We ran vdW-DF3-opt1 on As1 C2 Nb4 Zn1 (space group Amm2, #38) and found that its computed electronic band gap is 0.00 eV.

When Ge2 Mg1 O6 Sn1 (space group R3, #146) is calculated with DFT (PBEsol), the computed electronic band gap is 2.73 eV.

We ran HSE06 hybrid DFT on the (11-20) surface of LaNiCu2 (space group R3m) (8.2 Å film) and found that its computed electronic band gap is 0.00 eV.

We ran GW (G0W0@r²SCAN) on ZrW2O8 (space group C2/m) and found that its computed electronic band gap is 5.49 eV. In experiments on ZrW2O8 (P213), the optical gap is 4.0 eV (at an unstated temperature).

When orthorhombic cesium lead chloride (space group Pnma, #62) is calculated with HSE06 hybrid DFT, the computed electronic band gap is 4.28 eV.

We ran BEEF-vdW on Al2 Sc3 Zn4 (space group C2/m, #12) and found that its computed electronic band gap is 0.00 eV.

When the (110) surface of Hf5TaFe4 (space group P4/mmm) (8.8 Å film) is calculated with HSE06 hybrid DFT, the computed electronic band gap is 0.00 eV.

When a (110)-oriented Nb1 Rh1 Zr2 surface (space group P4/mmm, #123) (11.6 Å slab) is calculated with HSE06 hybrid DFT, the computed electronic band gap is 0.00 eV.

When a (100)-oriented Au2 Gd2 Sn1 surface (space group P4/mbm, #127) (3.9 Å slab) is calculated with DFT (PBEsol), the computed electronic band gap is 0.00 eV.

When a (11-20)-cut slab of Au2 Ba1 Mg1 (approximately 14 Å thick, indexed in the ordered unit cell, with Pd on the outermost Au sites) is calculated with r2SCAN meta-GGA, the computed electronic band gap is 0.00 eV.

We ran MS0 on a (110)-oriented Ga1 Sr3 Zn3 surface (space group P-1, #2) (8.4 Å slab) and found that its computed electronic band gap is 0.00 eV.

We ran WC on Co1 Ru8 (space group C2/m, #12) and found that its computed electronic band gap is 0.00 eV.

We ran DD-PBE0 on Al2 Br1 I1 Te2 (space group P1, #1) and found that its computed electronic band gap is 3.23 eV.

We ran HSE12s on Al4 Ga1 Sb3 Se3 (space group Pmm2, #25) and found that its computed electronic band gap is 1.23 eV.

We ran CAM-B3LYP on ScSeCl (space group Pmmn) and found that its computed electronic band gap is 5.17 eV.

When a 2D form of Hf2 Se8 Ti1 Zr1 (space group C2/m, #12) (2 layers thick) is calculated with HSE06+D3, the computed electronic band gap is 0.80 eV.

We ran HSE06 hybrid DFT on Cd1 Si1 Te4 Tl2 (space group I-42m, #121) and found that its computed electronic band gap is 1.23 eV.

We ran HSE06 hybrid DFT on the (001) surface of Mg4YPt2 (space group P42/mnm) (4.4 Å film) and found that its computed electronic band gap is 0.00 eV.

When a sheet of 1T-TiTe2 (space group P-3m1) (1 layer) is calculated with DFT-LDA, the computed electronic band gap is 0.00 eV. As measured, bulk TiTe2 (P-3m1) has a band gap of 0 eV (metallic, no gap).

When a (001)-oriented In2 P4 Sr3 surface (space group Pnnm, #58) (4.3 Å slab) is calculated with HSE06 hybrid DFT, the computed electronic band gap is 1.56 eV.

When Ga6P5Sb (space group Cm) is calculated with HSE06 hybrid DFT, the computed electronic band gap is 1.19 eV.

We ran r²SCAN+D3(BJ)-ATM on a (11-20)-oriented In1 N2 Sb1 Ti4 surface (space group P-6m2, #187) (4.7 Å slab) and found that its computed electronic band gap is 0.00 eV.

We ran HSE06 hybrid DFT on Al8 Mo1 Ni1 Ti2 (space group P3m1, #156) and found that its computed electronic band gap is 0.00 eV.

We ran HSE12s on Ag2 Mg1 Se4 Sn1 (space group I-42m, #121) and found that its computed electronic band gap is 1.19 eV.

When a 2D form of As1 S6 Sb3 (space group P2₁/m, #11) (1L) is calculated with HSE06+D3(BJ), the computed electronic band gap is 1.61 eV.

When the (101) surface of Au5Ag4Ge (space group P4/mmm) (11.4 Å film) is calculated with MS1, the computed electronic band gap is 0.00 eV.

When the (010) surface of SiGe (space group P21/m) (5.9 Å film, hydrogen-capped) is calculated with HSE06 hybrid DFT, the computed electronic band gap is 2.11 eV. Experiment gives Si0.5Ge0.5 (alloy, amorphous) an optical gap of 1.43 eV (film, hydrogenated a-Si,Ge:H, about 50 at.% Ge, magnetron sputtered, Tauc plot).

When Ag2 As2 Cs3 K1 (space group Pm, #6) is calculated with EV93, the computed electronic band gap is 1.30 eV.

When a (100)-oriented Ir1 O4 Ta1 surface (space group C2/m, #12) (11.9 Å slab) is calculated with HSE06 hybrid DFT, the computed electronic band gap is 2.56 eV.

We ran HSE03 on a (10-10)-oriented Rh3 Zn2 Zr1 surface (space group P-3m1, #164) (3.8 Å slab) and found that its computed electronic band gap is 0.00 eV.

We ran HSE06 hybrid DFT on Mo3AsP2 (space group R32) and found that its computed electronic band gap is 0.00 eV.

We ran WC on Hf4Zr3Ti3Cu2 (space group R-3m) and found that its computed electronic band gap is 0.00 eV.